Within MACE-MPA-0 (machine-learned potential), FePS [P21/c] is found to have a volume of 13.0 Å³ per atom.
Within PBEsol, Ga3Al5P8 [R3m] is found to have a volume of 20.3 Å³ per atom.
Cs2Sr2PBi [No. 99] (+1.5% (100) biaxial strain) was studied in r2SCAN, where its volume equals 45.7 Å³ per atom.
GeSn4S5 [No. 166] was studied in HSE06, where its volume equals 23.5 Å³ per atom.
Er2SbSe [No. 166] was studied in HSE06, where its volume equals 26.0 Å³ per atom.
Within PBEsol, Zr2SnN (zirconium tin nitride) [No. 194] is found to have a volume of 16.9 Å³ per atom.
Within optB88-vdW, L10 CoPt [P4/mmm] (-2% uniaxial strain along [001]) is found to have a volume of 13.4 Å³ per atom. When unstrained CoPt (P4/mmm) is measured, the volume is 13.34 Å³/atom (diffraction).
Within LDA, Ir2SbAsTe2 [No. 6] is found to have a volume of 21.4 Å³ per atom.
KFeI4 (potassium iron iodide) [No. 81] was studied in PBEsol, where its volume equals 40.5 Å³ per atom.
Fr2NbSeBr5 [No. 107] was studied in r2SCAN+D3(BJ)-ATM, where its volume equals 35.7 Å³ per atom.
CuRh3Al4 intermetallic [No. 229] was studied in r2SCAN, where its volume equals 13.2 Å³ per atom.
Sc2Al3N5 (scandium aluminum nitride) [No. 44] was studied in PBEsol, where its volume equals 11.8 Å³ per atom.
SrCaMg4Si2Sn2 [Amm2] was studied in PET-MAD-S 1.6 (machine-learned potential), where its volume equals 24.5 Å³ per atom.
Within PET-OMat-S (machine-learned potential), Sr2FeO2F2 [No. 139] (uniaxially strained by -1.2% along [110]) is found to have a volume of 15.2 Å³ per atom.
Within PET-OMAD-S (machine-learned potential), magnesium selenide [No. 136] is found to have a volume of 27.3 Å³ per atom.
Ge2STe [No. 8] (+1% (001) biaxial strain) was studied in PET-MAD-S 1.6 (machine-learned potential) (remark: doubtful: it relaxed to a cell whose proportions differ from the given one's by over 8%), where its volume equals 25.2 Å³ per atom.
strontium diazenide [No. 139] was studied in HSE06, where its volume equals 15.2 Å³ per atom.
Ta2WNb3 [Amm2] was studied in PET-MAD-S 1.6 (machine-learned potential), where its volume equals 17.8 Å³ per atom.
Within PBEsol, In4As2NP [No. 8] (pressure: 2 GPa) is found to have a volume of 23.2 Å³ per atom.
Within LDA, CdHg2SeTe2 [No. 156] is found to have a volume of 31.5 Å³ per atom.
MgHgZn3S5 (magnesium mercury zinc sulfide) [No. 160] was studied in PBEsol, where its volume equals 21.0 Å³ per atom.
Within PBEsol, HfNBr [P4/nmm] is found to have a volume of 19.4 Å³ per atom. In the lab, HfNBr (Pmmn) shows a volume of 21.12 Å³/atom (diffraction).
Cr8N (chromium nitride) [No. 225] was studied in HSE06, where its volume equals 10.7 Å³ per atom.
Within r2SCAN, Ta2ZnAl intermetallic [No. 38] is found to have a volume of 16.2 Å³ per atom.